Computed values

compound, symmetry, system, method, result, expt.
Ta2Nb3N5, R-3m, -, DFT (PBE), unit-cell edge length a 3.128 Å; c-axis length 38.25 Å; theoretical density 10.92 g/cm³; mean nearest-neighbor separation 2.200 Å; smallest first-neighbour distance of niobium 2.219 Å; d_max from Nb to its first coordination shell 2.240 Å, -
TaHfS3Se, P3m1, -, PBE+D3(BJ), unit-cell edge length a 3.494 Å; c-axis length 11.70 Å; theoretical density 7.176 g/cm³; mean nearest-neighbor separation 2.523 Å; smallest first-neighbour distance of hafnium 2.518 Å; d_max from Hf to its first coordination shell 2.522 Å, -
SnGeTe2, P4/mmm, +2% biaxial strain in the (001) plane, DFT (r2SCAN), unit-cell edge length a 4.459 Å; c-axis length 6.178 Å; theoretical density 6.037 g/cm³; mean nearest-neighbor separation 3.089 Å; smallest first-neighbour distance of tellurium 3.089 Å; d_max from Te to its first coordination shell 3.153 Å, -
MgO, P42/mnm, uniaxial strain ε = -1% along [001], DFT (PBEsol), unit-cell edge length a 5.529 Å; c-axis length 3.242 Å; theoretical density 2.701 g/cm³; mean nearest-neighbor separation 1.951 Å; smallest first-neighbour distance of magnesium 1.951 Å; d_max from Mg to its first coordination shell 1.997 Å, unstrained MgO (Fm-3m): density = 3.581 g/cm³
RhHfGe, P-62m, at p = 2 GPa, DFT (r2SCAN), unit-cell edge length a 6.547 Å; c-axis length 3.901 Å; theoretical density 12.18 g/cm³; mean nearest-neighbor separation 2.595 Å; smallest first-neighbour distance of germanium 2.508 Å; d_max from Ge to its first coordination shell 2.787 Å, "RhHfGe (P-62m) at ambient pressure: a = 6.591, c = 3.882 Å (X-ray powder diffraction)"
GeSb2Te4, I-4m2, at p = 1.5 GPa, DFT (PBEsol), unit-cell edge length a 5.964 Å; c-axis length 11.73 Å; theoretical density 6.578 g/cm³; mean nearest-neighbor separation 2.936 Å; smallest first-neighbour distance of antimony 2.982 Å; d_max from Sb to its first coordination shell 3.040 Å, "GeSb2Te4 (stable, layered, R-3m) at ambient pressure: density = 6.467 g/cm³ (calculated from lattice parameters)"
Au3Ni6Sr2, R-3c, -, DFT (PBE), unit-cell edge length a 8.112 Å; c-axis length 20.43 Å, -
CuAgCo2, R3m, -1% (0001) biaxial strain, DFT (PBEsol), unit-cell edge length a 2.571 Å; c-axis length 25.51 Å; theoretical density 9.866 g/cm³; mean nearest-neighbor separation 2.460 Å; smallest first-neighbour distance of copper 2.522 Å; d_max from Cu to its first coordination shell 2.735 Å, -
hexagonal diamond Si, P63/mmc, -, DFT (PBE), unit-cell edge length a 3.851 Å; c-axis length 6.363 Å; theoretical density 2.283 g/cm³; mean nearest-neighbor separation 2.363 Å; minimum Si–neighbor distance d_min 2.363 Å, "a = 3.8, c = 6.28 Å (δ-Si, α-La type, decompressed from β-Si); Si (diamond cubic, Fd-3m): density = 2.34 g/cm³ (293 K)"
CuLaRbO3, Imm2, at p = 4 GPa, DFT (PBEsol), unit-cell edge length a 3.594 Å; lattice parameter b 3.996 Å; c-axis length 12.24 Å; theoretical density 6.345 g/cm³; mean nearest-neighbor separation 2.090 Å; smallest first-neighbour distance of lanthanum 2.220 Å, -
MoN, P63/mmc, -, DFT (r2SCAN), unit-cell edge length a 2.846 Å; c-axis length 11.39 Å; theoretical density 9.142 g/cm³; mean nearest-neighbor separation 2.156 Å; smallest first-neighbour distance of molybdenum 2.137 Å; d_max from Mo to its first coordination shell 2.212 Å, MoN (hexagonal): density = 9.18 g/cm³ (theoretical (full) density)
PtZrS4, P2/m, uniaxial strain ε = +3% along [001], PBE+D3(BJ), unit-cell edge length a 5.564 Å; lattice parameter b 3.598 Å; c-axis length 6.007 Å; theoretical density 5.727 g/cm³; mean nearest-neighbor separation 2.453 Å; smallest first-neighbour distance of sulfur 2.420 Å, -